DFT results

* Al<sub>2</sub>V<sub>2</sub>Rb<sub>2</sub>O<sub>7</sub> in P1: DFT-r2SCAN theoretical gap between occupied and unoccupied bands at the sampled k-points (may overestimate the band gap, reported as 0 below 0.1 eV) 1.21 eV
* LiCuMn4S8 in F-43m: DFT-r2SCAN (remark: doubtful: it includes the strain energy of another functional's geometry) formation energy per atom -0.89 eV/atom
* InB<sub>2</sub>N<sub>2</sub>Sb in Cm, under 9 GPa: DFT-PBEsol theoretical bandgap 0.00 eV
* Si<sub>2</sub>CGe in I-42d, biaxially strained by +1.5% in the (100) plane: PET-OMat-S (machine-learned potential) (remark: without LO-TO splitting) ω<sub>max</sub>(Γ) 664 cm^-1
* Co<sub>2</sub>GeSi in Pmn2<sub>1</sub>: DFT-PBEsol density of electronic states g(E) within roughly 0.2 eV on either side of the Fermi level 0.620 states/eV per atom, spin polarization around the Fermi energy -19.75 %, largest single-site spin moment (m<sub>max</sub>) 0.227 Bohr magnetons
* InSc<sub>2</sub>YN<sub>4</sub> in I-4m2, biaxially strained by +2.4% in the (110) plane: PET-OMat-S (machine-learned potential) atomic volume 13.2 Å³/atom
* MoTaC<sub>2</sub> in R-3m, under 3 GPa: WC density of electronic states g(E) within roughly 0.2 eV on either side of the Fermi level 0.442 states/eV per atom, average v<sub>F</sub> 5.724 10⁵ m/s
* Pb<sub>2</sub>RbI<sub>5</sub> in I4/mcm: r2SCAN+D3(BJ) theoretical bandgap 2.28 eV
* rutile TiO<sub>2</sub> in P4<sub>2</sub>/mnm: DFT-PBEsol elastic stiffness c33 497.4 GPa, elastic stiffness c44 119.0 GPa, isotropic Poisson ratio (VRH) 0.291 [expt.: C33 = 484 GPa (rutile, single crystal, 293 K), C44 = 124.43 GPa (rutile, single crystal, 298 K), Poisson's ratio = 0.28 (rutile)]
* Ga<sub>2</sub>SeS, two-dimensional crystal, ε<sub>biax</sub> = +3% in plane: DFT-PBEsol (remark: doubtful) ionization potential 5.81 eV
* VFeC in P3m1, at 4 GPa: DFT-PBEsol density of electronic states g(E) within roughly 0.2 eV on either side of the Fermi level 1.027 states/eV per atom, average v<sub>F</sub> 2.251 10⁵ m/s, spin polarization around the Fermi energy -1.76 %, largest single-site spin moment (m<sub>max</sub>) 0.679 Bohr magnetons
* Mo<sub>3</sub>WS<sub>4</sub>Se<sub>4</sub> in Cm, +4.5% [001] uniaxial strain, lateral dimensions fixed: PBE+D3(BJ) average electron effective mass 0.71 m0
* GaSc2N3 in P-3m1: DFT-PBEsol formation energy per atom -1.43 eV/atom
* Ti<sub>3</sub>CN<sub>2</sub> in C2/c: TPSS density of electronic states g(E) within roughly 0.4 eV on either side of the Fermi level 0.335 states/eV per atom
* SnZnSSe in P3m1: DFT (LDA) average electron effective mass 0.10 m0
* ZrHfSn<sub>2</sub>O<sub>6</sub> in P4/mmm: DFT-r2SCAN (remark: doubtful) average electron effective mass 0.27 m0
* MoW<sub>3</sub>S<sub>8</sub> in P-6m2: PBE+D3(BJ) formation energy per atom -0.96 eV/atom
* AlIn<sub>2</sub>Sc<sub>2</sub>N<sub>5</sub> in R3m, biaxially strained by -0.8% in the (0001) plane: PET-OMat-S+D3(BJ) (machine-learned potential) strain energy 1.986 meV atom⁻¹, average in-plane stress (tensile positive) -3.681 GPa
* Ni<sub>2</sub>LuB<sub>2</sub>C in I4/mmm, under 6 GPa: DFT-r2SCAN density of electronic states g(E) within roughly 0.2 eV on either side of the Fermi level 0.462 states/eV per atom
* GeTi<sub>2</sub>O<sub>6</sub> in C2: DFT-PBEsol min. optical phonon freq. at Γ (imag. as negative) 81.00 cm^-1, average high-frequency dielectric constant 3.425, zero-frequency electronic refractive index (directional average) 1.851
* RuNi in R-3m, +1% biaxial strain in the (0001) plane: optB88-vdW theoretical bandgap 0.00 eV
* Rb2AgInCl6 double perovskite, on the lattice of Cs2AgInCl6: DFT-PBEsol min. optical phonon freq. at Γ (imag. as negative) -41.62 cm^-1, n<sub>e</sub> − n<sub>o</sub> 0.000
* In<sub>2</sub>NSb in Cm: DFT (LDA) density of electronic states g(E) within roughly 0.2 eV on either side of the Fermi level 0.196 states/eV per atom
* Au3Sn2Bi2 in Cm, at 9 GPa: DFT (LDA) atomic volume 22.0 Å³/atom
* MnFe3Pt4 in I4/mmm, on the lattice of MnFe3Ni4: WC magnetic moment 1.36 μB per atom
* SnSi<sub>3</sub>O<sub>8</sub> in C2: PBE+D3 theoretical bandgap 3.38 eV
* TiZrLa<sub>2</sub>O<sub>7</sub> in Cmc2<sub>1</sub>: DFT-PBEsol a 3.989 Å, b-axis lattice constant 26.87 Å, c-axis length 5.552 Å, crystal density 5.903 g/cm^3, average distance from each atom to its closest neighbor 2.036 Å, shortest Ti–neighbor distance in the first coordination shell 1.773 Å
* TlSe in P6<sub>3</sub>/mmc, biaxially strained by +0.5% in the (0001) plane: DFT-PBE atomic volume 34.4 Å³/atom [expt.: unstrained TlSe (I4/mcm): volume = 28.02 Å³/atom (diffraction)]
* In<sub>2</sub>AsSb in P-4m2: DFT-PBE a 5.669 Å, c-axis length 3.206 Å, crystal density 6.870 g/cm^3, average distance from each atom to its closest neighbor 2.920 Å
* TiHfPb<sub>2</sub>O<sub>6</sub> in Pmm2: PET-MAD-S 1.6 (machine-learned potential) (remark: without LO-TO splitting) ω<sub>max</sub>(Γ) 714 cm^-1
* Sn<sub>2</sub>CuAu in C2/m, under uniaxial strain of -3% in the [001] direction: DFT-PBE d<sub>max</sub> from Au to its first coordination shell 2.870 Å, mean lateral strain ε<sub>lat</sub> 0.827 %
* Co<sub>2</sub>Sc<sub>2</sub>N<sub>3</sub>Cl<sub>3</sub> in P-6m2: SevenNet-l3i5 (machine-learned potential) (remark: not the ground state) Voigt–Reuss–Hill shear modulus 19.24 GPa, Hill-averaged Young's modulus 53.88 GPa, elastic stiffness c11 215.3 GPa, elastic stiffness c12 169.9 GPa, elastic stiffness c13 34.80 GPa, elastic stiffness c33 80.63 GPa